When a (010) slab of monoclinic MgMnBi2S4Cl2 (C2/m) (slab thickness = 3.8 Å) is calculated with HSE06 (remark: not the ground state), the net moment is 0.50 μB/atom.
When a (100) slab of orthorhombic Cd2STe (Pmn2_1) (slab thickness = 10.9 Å) is calculated with HSE06, the theoretical band gap is 2.26 eV.
When As on the Ti site (next to 10 Pd and 4 Ti) in tetragonal Ti3Pd5 (P4/mmm) (with 16.7% arsenic) is calculated with r2SCAN, the lattice constant a is 3.263 Å, the lattice constant c is 11.55 Å, the mean distance from the doped site to its 14 nearest neighbours is 2.903 Å and the change in volume per atom is -0.185 %.
We ran r2SCAN+D3(BJ) on a nanosheet of rhombohedral BiSbSeTe2 (R-3m) (3 ML) (remark: doubtful) and found that its electron affinity is 4.43 eV.
When trigonal TeP2O6F2 (P-3) is calculated with r2SCAN+rVV10 (remark: doubtful: it includes the strain energy of another functional's geometry), the energy of formation is -2.14 eV/atom.
We ran PBEsol on monoclinic MgY2Te4 (C2/m) and found that its volume is 31.1 Å³/atom.
We ran HSE06+D3(BJ) on In7GaSe6S2 (P3m1) and found that its theoretical widest gap near the Fermi level is 1.239 eV and its theoretical gap between filled and empty levels is 1.239 eV.
We ran r2SCAN on rhombohedral MnNi3Te3Se (R3m) and found that its energy of formation is -0.18 eV/atom.
We ran MGGAC on tetragonal VGeO4 (I4_1md) and found that its net moment is 0.17 μB/atom.
When Sb on the Ge site (site 3 of 3) in orthorhombic Ca2TaPt3Ge4 (C222) (1/12 substitution) is calculated with r2SCAN, the lattice constant a is 5.918 Å, the lattice constant b is 5.925 Å, the lattice constant c is 11.06 Å, the mean distance from the doped site to its 5 nearest neighbours is 2.725 Å and the change in volume per atom is 1.712 %.
When a film with its surfaces parallel to the (110) planes of Cr4Al (≈9-Å-thick layer, film plane {310} in the underlying cubic frame, outermost Cr exchanged for Mn) is calculated with PBEsol (remark: doubtful), the mean distance to the nearest neighbour is 2.417 Å, the height between the outermost atoms is 8.341 Å and the distance from a replaced site to the nearest atom of the rest of the film is 2.359 Å.
When Fe on the Sn site in hexagonal Cu3Sn (P6_3/mmc) (1/6 substitution) is calculated with r2SCAN+rVV10 (remark: doubtful: it includes the strain energy of another functional's geometry), the substitution energy is 0.92 eV.
We ran PBEsol+DMFT on Sb on the S site (next to 3 Sn) in monoclinic VSn3S4Se4 (P2/m) (1/8 substitution) and found that its largest lasting moment of a d shell in the paramagnet is 1.998 μB and its largest instantaneous moment of a d shell is 2.457 μB.
We ran r2SCAN on a (001) slab of orthorhombic Nb8Fe (Fmmm) (slab thickness = 13.6 Å) and found that its work function is 4.62 eV.
When monoclinic Ag6Al (C2/m) is calculated with PBEsol, the volume is 16.4 Å³/atom.
When cubic EuPtGe (P2_13) is calculated with MACE-MPA-0 (machine-learned potential), the volume is 23.9 Å³/atom. Experimentally, it has a volume of 23.43 Å³/atom (diffraction).
When Mg2Cu3P (P63/mmc) is calculated with r2SCAN, the volume is 13.8 Å³/atom.
We ran r2SCAN on a neutral Si vacancy in Pt2GaSi (P21/m) (32-atom cell) and found that its mean outward shift of the defect site's first shell of neighbours is 0.014 Å and its largest shift of a host atom is 0.101 Å.
When a neutral Sc vacancy in YScHf2P4 (P2/m) (32-atom cell) is calculated with r2SCAN, the density of states within about 0.4 eV of the Fermi level is 0.259 states/eV per atom.
When cubic WMn2Si (Fm-3m) is calculated with PET-OMat-S (machine-learned potential), the energy of formation is -0.32 eV/atom.
When Ge on the In site in cubic ZrPtPdIn (F-43m) (1/8 substitution) is calculated with r2SCAN+SOC, the density of states within about 0.4 eV of the Fermi level is 0.516 states/eV per atom.
We ran LDA on ScZrS3 (P-6c2) and found that its density of states within about 0.4 eV of the Fermi level is 0.292 states/eV per atom.
When triclinic V9Te5Se3 (P1) is calculated with MACE-MPA-0 (machine-learned potential), the energy of formation is -0.42 eV/atom.
We ran PET-MAD-S 1.6 (machine-learned potential) on tetragonal W3B2 (P4/mbm) and found that its volume is 11.5 Å³/atom.